compound; space group; system; method; remark; result; observed
δ2-MoN; -; +0.75% biaxial strain in the (11-20) plane; DFT-r2SCAN; -; "electronic DOS in a window of about ±0.2 eV centered on the Fermi energy 0.469 states/eV per atom; ⟨vF⟩ 6.991 10⁵ m/s; strain energy Es 2.558 meV per atom; mean biaxial stress (tension positive) 5.555 GPa"; -
PtNiSi2; #31; +3% uniaxial strain along [010]; DFT-PBE; -; "largest Ni–ligand distance in the first coordination shell 2.899 Å; mean ε_trans -0.997 %"; -
A15 Cr3Si; -; -2.4% biaxial strain in the (111) plane; PET-OMAD-S (machine-learned potential); -; average volume per atom 10.8 Å³/atom; unstrained Cr3Si (Pm-3n): volume 11.81 Å³/atom (diffraction)
HfTi3O8; Pmm2; -; DFT-PBE; -; calculated electronic band gap 3.03 eV; -
Fe5Co3; #229; -; DFT-PBEsol; -; "electronic DOS in a window of about ±0.2 eV centered on the Fermi energy 0.413 states/eV per atom; spin polarization ratio near the Fermi energy -21.19 %; maximum local spin moment 2.667 Bohr magnetons"; -
ScBP2; #8; -; DFT-PBE; -; "crystal density 3.072 g/cc; average nearest-neighbour interatomic distance 2.135 Å; lattice parameter along the a axis 15.19 Å; b-axis lattice constant 3.294 Å; unit-cell edge length c 7.962 Å; cell angle beta (conventional cell) 106.6 deg"; -
Ta2O5; #25; +1.5% shear strain between [001] and [100]; optB88-vdW; -; effective mass of electrons 0.57 mₑ; -
ReSSe; #186; -; PBE+D3(BJ); -; bulk elastic modulus 56 GPa; -
VOF; P21/c; +0.5% uniaxial strain along [001]; DFT-PBEsol; -; "lattice parameter along the a axis 5.058 Å; b-axis lattice constant 4.830 Å; unit-cell edge length c 5.012 Å; crystal density 4.761 g/cc; average nearest-neighbour interatomic distance 2.012 Å; d_min(O–first shell) 1.988 Å"; unstrained VOF (rutile, P42/mnm): density 4.41 g/cm³ (X-ray density, X-ray cell)
Sn3GeO8; #121; -1.2% biaxial strain in the (001) plane; rigid-ion Morse (force field); -; "strain energy Es 5.409 meV per atom; mean biaxial stress (tension positive) -6.533 GPa"; -
Ru2Ge3; #164; -; WC; -; electronic DOS in a window of about ±0.2 eV centered on the Fermi energy 0.535 states/eV per atom; -
Cu3SSe2; #156; -; SevenNet-l3i5 (machine-learned potential); -; ΔHf -0.15 eV per atom; -
LuPtIn2; #123; -; WC; -; calculated electronic band gap 0.00 eV; -
K3CoF6; #225; +1.5% biaxial strain in the (001) plane; rSCAN; -; net spin moment 0.40 μB/atom; -
TiS2; P-3m1; -; PBE+D3(BJ); -; "electronic DOS in a window of about ±0.2 eV centered on the Fermi energy 0.179 states/eV per atom; ⟨vF⟩ 3.336 10⁵ m/s"; -
W2Mo2Se3Te5; #156; -; optB88-vdW; doubtful: it includes the strain energy of another functional's geometry; ΔHf -0.23 eV per atom; -